CSi3 (P3m1) / r²SCAN / volume per atom: 14.7 Å³/atom
Ga2Al2N3As (P3m1), under uniaxial strain of -3.6% in the [0001] direction / PET-OMat-S (machine-learned potential) / volume per atom: 13.5 Å³/atom
indium(II) sulfide (Pnnm), under uniaxial strain of -1.5% in the [100] direction / r²SCAN / volume per atom: 24.6 Å³/atom; vs experimental value: unstrained InS (Pnnm): volume = 23.29 Å³/atom (diffraction)
CsSbN2 (Fd-3m), at 2 GPa / HSE / volume per atom: 21.4 Å³/atom
carbon bisulfide (Cmce) / r²SCAN+D3(BJ) / volume per atom: 25.8 Å³/atom
Au3Pt2 (R-3m) / r²SCAN / volume per atom: 16.6 Å³/atom
NbLa4Se2S (Fmmm) / GGA-PBEsol / volume per atom: 26.8 Å³/atom
oP10-iron tetraboride, under uniaxial strain of +3% in the [010] direction / OFR2 / volume per atom: 7.2 Å³/atom; vs experimental value: unstrained FeB4 (Pnnm): volume = 7.28 Å³/atom (diffraction)
Tl3AlNi6Y2 (C2/m), +1% biaxial strain parallel to (100) / r²SCAN / volume per atom: 17.2 Å³/atom
CuGdO2 (R-3m) / SevenNet-l3i5 (machine-learned potential) / volume per atom: 16.4 Å³/atom
Sn2AlCo2 (P-3m1), +1% biaxial strain parallel to (10-10) / PET-OMAD-S (machine-learned potential) / volume per atom: 15.9 Å³/atom
Ni6PdPt2Fe3 (Pmm2) / HSE12s (remark: doubtful: the cell isn't fully relaxed) / volume per atom: 13.5 Å³/atom
Mo2HfSe8 (P-3m1) / rVV10 / volume per atom: 29.0 Å³/atom
molybdic anhydride (Cmcm) / r²SCAN+rVV10 / volume per atom: 12.2 Å³/atom; vs experimental value: MoO3 (Pnma): volume = 12.68 Å³/atom (diffraction)
Zn2Mg (C2/c) / PET-OMAD-S (machine-learned potential) / volume per atom: 16.0 Å³/atom; vs experimental value: Zn2Mg (P63/mmc): volume = 16.23 Å³/atom (diffraction)
PtBa2O2F2 (I4/mmm) / GGA-PBEsol / volume per atom: 17.1 Å³/atom
Cu2Co2Al7 (C2/m) / BEEF-vdW / volume per atom: 13.7 Å³/atom
ordered Cd0.75Zn0.25Se (R3m) / PET-MAD-S 1.6 (machine-learned potential) / volume per atom: 27.3 Å³/atom
Mo4Rh8Co3Ru (Cm) / HSE / volume per atom: 13.5 Å³/atom
Mo3Ta4 (I4/mmm) / r²SCAN / volume per atom: 16.9 Å³/atom
Mg6Pt2Ag (P-3m1) / r²SCAN / volume per atom: 17.6 Å³/atom
CrTa8 (I4/mmm) / GGA-PBEsol / volume per atom: 17.0 Å³/atom
MgCa4SrO6 (C2/m) / SevenNet-0+D3(BJ) (machine-learned potential) / volume per atom: 13.6 Å³/atom
Cu2GeSSe2 (Cmc21) / HSE / volume per atom: 20.7 Å³/atom
2H-tantalum disulphide, +1% biaxial strain parallel to (0001) / rVV10 / volume per atom: 20.1 Å³/atom; vs experimental value: unstrained TaS2 (P63/mmc): volume = 19.18 Å³/atom (diffraction)
SnO2 (I4/m) / rigid-ion Morse (force field) / volume per atom: 15.1 Å³/atom; vs experimental value: SnO2 (P42/mnm): volume = 11.92 Å³/atom (diffraction)
Sr2Pd4As3Pb (P-4m2) / GGA-PBEsol / volume per atom: 20.6 Å³/atom
TiTa2HfO8 (P2/m), at p = 7.5 GPa / SevenNet-l3i5 (machine-learned potential) / volume per atom: 11.6 Å³/atom
Ti4CuTe8 (F-43m) / GGA-PBEsol / volume per atom: 25.7 Å³/atom
MoNbBa2O6 (Fm-3m), at p = 10 GPa / GGA-PBEsol (remark: not the ground state) / volume per atom: 12.6 Å³/atom
BiZnTi (I4/mmm) / r²SCAN-L / volume per atom: 20.7 Å³/atom
Bi2Zn2RbCs (P4mm) / GGA-PBEsol / volume per atom: 33.5 Å³/atom